{"compound": "TiN: the TiN(001) surface with 1 C, 1 O and 2 H added, and 1 Ti removed, structure 786863", "method": "Our DFT code (PBEsol)", "ΔE vs. initial structure [eV]": 0.30}
{"compound": "MoC deposited on a bilayer of 1.2-nm-thick HfO2 atop 0.4-nm-thick SiO2, with 2 Al incorporated in the capping plane", "method": "Our DFT code (LDA)", "threshold voltage (Vt) [V]": -0.00156, "common logarithm of the gate leakage current per unit area [A/cm²]": 1.72, "WF_eff [eV]": 4.18, "work of separation [J/m²]": 6.12}
{"compound": "Ru: the Ru(0001) surface with 1 Cu, 1 O and 1 H added, structure d7cd70", "method": "r2SCAN", "ΔE vs. initial structure [eV]": -0.69}
{"compound": "InAlS3", "space_group": "Pnma, #62", "method": "r2SCAN+rVV10", "V/N [Å^3/atom]": 22.8}
{"compound": "Cs2RbBiF6", "space_group": "P21/c, #14", "method": "r2SCAN", "calculated bandgap [eV]": 5.50}
{"compound": "niobium-doped WS2 with a dopant concentration of 10^19.7 cm⁻³, annealed at 650 °C after growth at 675 °C, an anion share of 0.6 and a hydrogen partial pressure of 10^−0.5 bar", "method": "VASP (PBEsol with hybrid band edges)", "remark": "hydrogen from H2 or its compound with the anion, whichever gives it the lower chemical potential", "decimal logarithm of the hole number density per cubic centimetre": 18.52, "EA − EV [eV]": 0.186, "μ − μ_sat [eV]": -0.215}
{"compound": "ZnTe, doped with 10^20.3 cm⁻³ Li, grown at 1000 °C with anion share 0.25", "method": "Our DFT code (r2SCAN)", "decimal logarithm of the hole number density per cubic centimetre": 19.53, "log₁₀ solid solubility (cm⁻³)": 20.57, "μ − μ_sat [eV]": -0.0461}
{"compound": "Er2Ru2Sn", "space_group": "Cmmm, #65", "method": "r2SCAN", "V/N [Å^3/atom]": 22.1}
{"compound": "KNa2TaTe4", "space_group": "I-42m, #121", "method": "HSE06", "calculated bandgap [eV]": 1.44}
{"compound": "Ir Σ5(210) GB with both B and Hf", "method": "VASP (PBEsol)", "work of separation [J/m²]": 5.62, "solute segregation energy [eV per solute]": -1.44, "solute embrittlement potency (EP) [eV per solute]": 0.011}
{"compound": "KHTe", "space_group": "R3m, #160", "method": "r2SCAN+rVV10", "net spin moment [Bohr magnetons per atom]": 0.00}
{"compound": "NaCaScBr6", "space_group": "Fdd2, #43", "method": "r2SCAN+rVV10", "mass density [g/cc]": 3.53, "signed distance to the hull of all other phases (positive above) [meV atom⁻¹]": 19, "E_coh per atom [eV per atom]": 3.84}
{"compound": "CsIr2As2(0 0 1) surface", "space_group": "I4/mmm, #139", "method": "r2SCAN", "surface energy σ [J/m²]": 0.32}
{"compound": "rock-salt YO", "method": "PBE", "E_form [eV per atom]": -2.78}
{"compound": "KThPt2", "space_group": "Pmmn, #59", "method": "r2SCAN", "net spin moment [Bohr magnetons per atom]": 0.00}
{"compound": "CaIn2Se4", "space_group": "I-4, #82", "method": "HSE06+D3", "net spin moment [Bohr magnetons per atom]": 0.00}
{"compound": "SnO2", "space_group": "P-31m", "method": "r2SCAN+rVV10", "mass density [g/cc]": 7.09, "E_coh per atom [eV per atom]": 4.90, "experimental value": "SnO2 (P42/mnm): cohesive energy = 4.76 eV per atom (heats of formation); SnO2 (phase not stated): density = 6950 kg/m³ (tetragonal)"}
{"compound": "Ca2Sb", "space_group": "I4/mmm", "system": "(001) surface", "method": "PBE", "surface energy σ [J/m²]": 0.47}
{"compound": "HfO2: monoclinic HfO2 with 2 F and 1 N added, and 2 O removed, in charge state −1, structure da84a0", "method": "Our DFT code (PBEsol)", "ΔE vs. initial structure [eV]": -0.21}
{"compound": "defect configuration 741873 in 4H-SiC (1 B and 1 N added, 1 C removed)", "method": "r2SCAN", "ΔE vs. initial structure [eV]": -3.90}
{"compound": "ZnS2", "space_group": "P-421m, #113", "method": "DD-RSH-CAM with spin-orbit coupling", "calculated DD-RSH-CAM Eg(min. direct) − Eg(fundamental) [eV]": 0.46}
{"compound": "LiBaSb(10-12) surface", "space_group": "P63/mmc, #194", "method": "r2SCAN+rVV10", "ionization potential (IP) [eV]": 3.48}
{"compound": "Dy4Te3S4", "space_group": "C2/m, #12", "system": "H_i defect", "method": "the study of a defect (r2SCAN, against HSE06's band edges)", "defect formation energy at mid-gap under the most favorable growth conditions [eV]": 1.54}
{"compound": "B2 BaSe", "method": "the study of doping limits (r2SCAN+rVV10, against HSE06's band edges)", "n-type doping limit (E_CBM − EF) [eV]": -0.36, "Fermi-level limit for hole doping, measured upward from the top of the valence band [eV]": -0.22, "larger of the n-type and p-type doping limits [eV]": -0.22}
{"compound": "BaAl2O(BO3)2", "space_group": "R32", "method": "HSE06", "calculated smallest direct gap [eV]": 6.45, "experimental value": "optical gap = 6.19 eV"}
{"compound": "Rb2PdBr4", "space_group": "P4/mmm, #123", "method": "the study of doping limits (r2SCAN+rVV10, against HSE06's band edges)", "Fermi-level limit for hole doping, measured upward from the top of the valence band [eV]": 1.10, "n-type doping limit (E_CBM − EF) [eV]": 0.31, "min(n-type doping limit below CBM, p-type doping limit above VBM) [eV]": 0.31}
{"compound": "250 nm thick Ga17In19N36 with a doping level of 1E17/cm³ and containing Ba-O centers", "method": "VASP (HSE06 on PBE+U geometries)", "trap level above the valence band edge [eV]": 0.6745, "open-circuit voltage Voc [V]": 1.03}
{"compound": "GaThTe", "space_group": "P4/nmm, #129", "method": "r2SCAN+rVV10", "V/N [Å^3/atom]": 27.2}
{"compound": "Rb6Sr3P4S16", "space_group": "I-4c2, #120", "method": "an estimate of Eu²⁺'s light (r2SCAN+U ΔSCF and a learned potential's force constants, scaled to measurement)", "estimated Eem(Eu²⁺, 5d → 4f) [eV]": 2.10}
{"compound": "Lu5Ir3", "space_group": "P63/mcm, #193", "method": "r2SCAN", "E_form [eV per atom]": -0.89}
{"compound": "half-Heusler HfNiSn", "method": "r2SCAN", "net spin moment [Bohr magnetons per atom]": 0.00}
{"compound": "Be–O in 10 nm of Ga18In18N36", "method": "VASP (PBE+U)", "trap level above the valence band edge [eV]": 0.1275}